Computed values

GeGaF$_{5}$ (space group No. 15) was studied in r2SCAN meta-GGA, where its strong optical absorption onset E$_{onset}$ at 10 μm⁻¹ equals 4.860 eV, its reflectance R at λ = 589 nm equals 5.947 %, its 589 nm refractive index equals 1.645, its 589 nm extinction coefficient equals 0.000, its 193 nm refractive index equals 1.611 and its 193 nm extinction coefficient equals 0.291.

Within r2SCAN+D3(BJ), orthorhombic SiS$_{2}$ (uniaxial strain ∥ [001]: +1%) is found to have an average volume per atom of 24.3 Å³ per atom. Experimentally, unstrained SiS2 (Ibam) has a volume of 24.65 Å³/atom (diffraction).